Simulation summary

r2SCAN gives Na2CuP4O12 [C2/c, monoclinic] a volume of 12.8 Å³/atom. Experimentally, Na2CuP4O12 (C2/c) has a volume of 12.63 Å³/atom (diffraction).
r2SCAN+rVV10 shifted to the HSE06 gap gives GdBi3O4Br4 [P4mm] a refractive index at long wavelengths of 2.36, an electronic permittivity of 5.56, a refractive index at 589 nm of 2.46, a birefringence at long wavelengths of 0.169, a birefringence at 589 nm of 0.193 and a Abbe number of 18.
r2SCAN+rVV10 predicts that Y6CoSb2 [P-62m, hexagonal] has a nearest neighbours (Y–Co) of 2.85 Å and a nearest neighbours (Y–Sb) of 3.20 Å.
r2SCAN gives Mg4In [I4/m, tetragonal] a nearest neighbours (Mg–In) of 3.14 Å.